First-principles data

DFT-LDA run on wurtzite indium monoantimonide (remark: without LO-TO splitting) finished: highest phonon wavenumber at q = 0 (without LO–TO splitting) = 181 cm⁻¹; vs experimental value: InSb (F-43m): highest zone-centre phonon 179.5 cm⁻¹ (300 K, THz-TDS and far-FTIR reflectivity)
r²SCAN run on monoclinic Cd4Zn2Se3STe2 (C2) finished: atomic volume = 28.0 A^3/atom
PET-OMAD-S (machine-learned potential) run on Mg3AgCu2 (P4/mmm) finished: B0 = 70 GPa
DSH+SOC run on SnCdHgZnS4 (Pm) finished: calculated direct band gap = 2.929 eV
HSE run on tetragonal NaMgBN2 (I-4m2), -1.5% strain applied along the [001] axis finished: calculated band gap = 3.00 eV
r²SCAN run on monoclinic BaCuSi2P3 (P21/m) finished: atomic volume = 21.8 A^3/atom
PET-OMat-S (machine-learned potential) run on LuCoIrGe2 (I-4m2) finished: c44 = 61.00 GPa, VRH Poisson's ratio = 0.307, isotropic aggregate VP = 4.456 km/s, vt (polycrystal) = 2.352 km/s, θD from elastic constants = 306.9 K
r²SCAN run on TiV2RuN2 (Imm2) finished: formation energy = -0.86 eV/atom